EuRh3Ge7 (R-3c): calculated and measured properties

### Lattice constant a
| source | value | notes |
|---|---|---|
| PBE+U | 7.986 Å | calculated |
| expt. | 7.892 Å | single crystal, single-crystal X-ray diffraction |

### Lattice constant c
| source | value | notes |
|---|---|---|
| PBE+U | 21.01 Å | calculated |
| expt. | 20.718 Å | single crystal, single-crystal X-ray diffraction |